First-principles data

| crystal | space group | case | method | remark | result | observed |
|---|---|---|---|---|---|---|
| Pd$_3$Se | Cmcm | - | PBEsol+DMFT | - | maximum PM-phase persistent d-shell moment 0.025 μ_B; highest instantaneous on-site magnetic moment of the d electrons 0.711 μ_B; quasiparticle mass renormalisation 1.079 | - |
| Al$_3$Pd$_2$Gd | P6/mmm | - | rVV10+U | - | average DOS within approximately ±0.2 eV of the Fermi level 0.436 states/eV per atom; spin polarization ratio near the Fermi energy -6.58 %; largest on-site spin moment 6.904 μ_B | - |
| SnIn$_2$ZnP$_4$ | Amm2 | - | HSE | - | density ρ 4.609 g/cm3; average nearest-neighbor distance 2.459 Å | - |
| PtFe$_2$ | Fd$\bar{3}$m | moments aligned in the same direction | LDA | - | atomic volume 12 Å3/atom | - |
| TiMg$_2$SiN$_4$ | Pmn2$_1$ | +1% (001) biaxial strain | r²SCAN | - | ΔE vs. the undeformed cell 1.958 meV/atom; ⟨σ$_∥$⟩ (tension positive) 2.850 GPa | - |
| Hf6GaAl | P-6m2 | - | r²SCAN | - | E$_f$ -0.2 eV per atom | - |
| Bi$_7$O$_5$F$_{11}$ | C2 | - | GGA-PBEsol | - | atomic volume 15 Å3/atom | volume 14.85 Å³/atom (293 K, diffraction) |
| W$_5$Ta | C2/m | - | HSE | - | atomic volume 16 Å3/atom | - |
| SnTiS2Se2 | - | sheet | GGA-PBEsol | - | softest optical mode frequency at q = 0 (negative if unstable) 26.06 1/cm | - |
| Ti5Al | Cmmm | +1.6% biaxial strain in the (001) plane | r²SCAN | - | ΔE vs. the undeformed cell 3.136 meV/atom; ⟨σ$_∥$⟩ (tension positive) 2.162 GPa | - |
| Y4SeS2 | R-3m | - | LDA | - | softest optical mode frequency at q = 0 (negative if unstable) 69.43 1/cm | - |
| NbSi5C6 | P-4m2 | - | GFN1-xTB (tight binding) | without LO-TO splitting | highest-frequency Γ mode without LO–TO splitting 758 1/cm | - |
| Au3Sn4 | C2/m | - | r²SCAN | - | average DOS within approximately ±0.2 eV of the Fermi level 0.364 states/eV per atom | - |
| BiSeBr | P21/m | - | r2SCAN+D3(BJ) | - | E$_{onset}$ (α = 10 μm⁻¹) 2.698 eV; reflectance at 589 nm 29.95 %; 589 nm refractive index 3.414; absorption index k at 589 nm 0.101; 193 nm refractive index 0.547; absorption index k at 193 nm 1.642 | - |
| ZrNi3Ge4 | Pm | - | r²SCAN | - | E$_f$ -0.2 eV per atom | - |
| TeAsBr | P3m1 | - | r2SCAN+D3(BJ) | - | E$_f$ -0.3 eV per atom | - |
| SrZn3Ga | I4mm | - | GAM | - | average DOS within approximately ±0.2 eV of the Fermi level 0.494 states/eV per atom | - |
| CuMg$_2$ | Fm$\bar{3}$m | keeping the Mg$_2$Ni lattice | CHGNet 0.3.0 (machine-learned potential) | - | B$_0$ 59 GPa | - |
| NaAuS | Cmcm | - | PET-OMAD-S (machine-learned potential) | - | B$_0$ 22 GPa | - |
| P$_8$S$_9$ | R$\bar{3}$m | - | HSE06+D3(BJ) | - | calculated VBM–CBM gap 0.7 eV | - |
| PdAg$_3$PtNb | Pm | Amm2 site ordering | r2SCAN-L | - | average DOS within approximately ±0.4 eV of the Fermi level 0.587 states/eV per atom | - |
| Ca2Ni3CuGaSi | P3m1 | - | HSE | - | E$_f$ -0.4 eV per atom | - |
| ZrCu$_2$Cs$_2$Te$_4$ | P1 | - | GGA-PBEsol | doubtful: the gap is so narrow that the bands may be inverted | directionally averaged hole effective mass (harmonic mean) 0.485 m_e | - |
| MgPb$_5$Se$_3$Te$_3$ | P3m1 | -1.5% (11$\bar{2}$0) biaxial strain | HSE | - | atomic volume 30 Å3/atom | - |
| PdSn | Pnma | -1.6% uniaxial strain along [010] | r²SCAN | - | average DOS within approximately ±0.2 eV of the Fermi level 0.228 states/eV per atom; ΔE vs. the undeformed cell 0.626 meV/atom; tension-positive uniaxial stress -0.546 GPa | - |
| Mn$_2$CuSe$_4$ | C2/m | - | HISS | - | atomic volume 20 Å3/atom | - |
| NiFeMo$_6$Nb$_8$ | Fmmm | - | PET-MAD-S 1.6 (machine-learned potential) | - | atomic volume 16 Å3/atom | - |
| Fe$_2$La$_2$SiGe$_3$ | P$\bar{1}$ | - | r2SCAN+rVV10 | doubtful: it includes the strain energy of another functional's geometry | E$_f$ -0.5 eV per atom | - |
| Ga2AlB2N5 | R3m | - | r²SCAN | - | atomic volume 9 Å3/atom | - |
| Mn3NbZn8 | P3m1 | on the lattice of Ti3NbZn8 | PBEsol+DMFT | - | maximum PM-phase persistent d-shell moment 3.618 μ_B; highest instantaneous on-site magnetic moment of the d electrons 3.716 μ_B | - |
| Hf$_4$Si$_2$GeZn | P$\bar{6}$m2 | - | r2SCAN+SOC | - | E$_f$ -0.4 eV per atom | - |
| AlGaBSb$_3$ | Cm | - | GGA-PBEsol | doubtful: two programs disagree under PBEsol; without LO-TO splitting | highest-frequency Γ mode without LO–TO splitting 540 1/cm | - |